First-principles data

According to r²SCAN, fergusonite lutetium orthoniobate (C2/c) has a theoretical Kane energy of the transition across the least direct gap of 0.00 eV. According to Boltzmann equation in r²SCAN, with Be's mass set to 36, BeB2C2 (Pmmn) (temperature: 300, mass of: Be, mass: 36.0) has a mean lattice thermal conductivity at 300 K by the Boltzmann equation in r2SCAN, with one element's mass changed of 51.66 W/(m K), a lattice thermal conductivity in its best direction at 300 K by the Boltzmann equation in r2SCAN, with one element's mass changed of 64.27 W/(m K), a lattice thermal conductivity in its worst direction at 300 K by the Boltzmann equation in r2SCAN, with one element's mass changed of 32.18 W/(m K), a ratio of the best direction's lattice thermal conductivity to the worst's at 300 K by the Boltzmann equation in r2SCAN, with one element's mass changed of 2.00, a mean lattice thermal conductivity with one isotope of each element at 300 K by the Boltzmann equation in r2SCAN, with one element's mass changed of 56.80 W/(m K) and a mean width of the phonons, as a share of their frequency, at 300 K by the Boltzmann equation in r2SCAN, with one element's mass changed of 0.83 %. According to r²SCAN, TmNi₄Cd (F-43m) (remark: 4f moments left out) has a largest atomic moment of 0.22 μB, a magnetisation of 0.10 T, a size of the spin polarisation at Fermi level of 26 % and a lead of parallel spins over the best other order of 6 meV per magnetic atom. At the r²SCAN level, the (103) facet of Ca₂MnZn₂As₂O₂ (I4/mmm) shows a work function of 2.5 eV. According to HSE06, CuAu-I In₀.₅Al₀.₅As has a lattice thermal conductivity in its best direction at 300 K by the Boltzmann equation in HSE06 of 28.59 W/(m K). At the r²SCAN level, the (-111) facet of CdAuO₂ (P-1) shows a surface energy of 0.7 J/m2. At the r²SCAN level, the (001) surface of Mg2CdZn2S5 (I-4m2) shows a surface energy of 0.7 J/m2. At the r²SCAN level, the (11-2) surface of Sr3Zn2As4 (C2/m) shows a surface energy of 0.6 J/m2. At the r²SCAN+rVV10 level, the (011) surface of BaZn2O3 (Immm) (remark: may be polar) shows a surface energy of 2.2 J/m2. According to PBEsol, TiTaN (P4/nmm) has a shear modulus of 98 GPa and a Young's modulus of 259 GPa. According to r²SCAN+D4, the (01-12) surface of La2Ge2Se (R-3m) has a work function of 3.5 eV. According to HSE06 with spin-orbit coupling where it matters, over all directions, Ga₅As₃Se₃ (Pmm2) has a mean electron mass of 0.12 m_e. At the r²SCAN level, MnCo₂Ga₃ (P4/mmm) shows a width of the hyperbolic range of photon energy of 0.00 eV, a chroma C* of 3, a lightness L* of 74.2, a redness a* of 0.00, a yellowness b* of 3 and a least plasma energy over polarisations of 3.27 eV. According to Boltzmann equation in r²SCAN+rVV10, with S's mass set to 79, orthorhombic palladium disulfide (temperature: 300, mass of: S, mass: 79.0) has a share of the lattice thermal conductivity that is tunnelling between modes at 300 K by the Boltzmann equation in r2SCAN, with one element's mass changed of 0.52 %, a share of the heat-carrying phonons' scattering that is by four-phonon collisions at 300 K by the Boltzmann equation in r2SCAN, with one element's mass changed of 8.2 %, a free path beyond which half of the heat is carried at 300 K by the Boltzmann equation in r2SCAN, with one element's mass changed of 58.7 nm, a lattice thermal conductivity along a at 300 K by the Boltzmann equation in r2SCAN, with one element's mass changed of 21.29 W/(m K), a lattice thermal conductivity along b at 300 K by the Boltzmann equation in r2SCAN, with one element's mass changed of 26.09 W/(m K) and a lattice thermal conductivity along c at 300 K by the Boltzmann equation in r2SCAN, with one element's mass changed of 1.70 W/(m K). According to r²SCAN, GdPd₃ (Pm-3m) has an energy of formation of -0.9 eV/atom. When it is measured, the formation enthalpy is -319 kJ/mol (powder, direct synthesis calorimetry). According to Boltzmann equation in the hybrid HSE06, BiMoO₄ (P-1) (temperature: 300) (remark: without scattering by spins) has a mean lattice thermal conductivity in HSE06 at 300 K of 2.04 W/(m K), a lattice thermal conductivity in its worst direction at 300 K by the Boltzmann equation in HSE06 of 1.52 W/(m K) and a ratio of the best direction's lattice thermal conductivity to the worst's at 300 K by the Boltzmann equation in HSE06 of 1.56.